Calculated properties

With DFT (PBEsol), we obtain for rhombohedral CdGaAsSe in R3m (in the unit cell of CdGaSbSe) a compression modulus of 32 GPa. With PET-OMat-S (machine-learned potential), we obtain for hexagonal YNi2Ge in P63/mmc a compression modulus of 101 GPa. Calculations on rhombohedral CaCu2Al in R-3m with DFT (r2SCAN) yield a compression modulus of 62 GPa. With DFT (r2SCAN), we obtain for tetragonal Ni2FeGaN in P4/mmm a compression modulus of 199 GPa. Calculations on CrCo2Sn in Fm-3m with MACE-MPA-0 (machine-learned potential) yield a compression modulus of 156 GPa. When Sb2S3 (Pnma) is measured, the bulk modulus is 27.2 GPa (300 K, synchrotron powder XRD). Calculations on Sb2S3 in P21/m with DFT (PBEsol) yield a compression modulus of 28 GPa. Calculations on orthorhombic HfGe in Pnma (in the unit cell of HfSi) with DFT (r2SCAN) yield a compression modulus of 186 GPa. With PET-OMat-S (machine-learned potential), we obtain for monoclinic Ag2MgSnSe2Te2 in C2 a compression modulus of 39 GPa.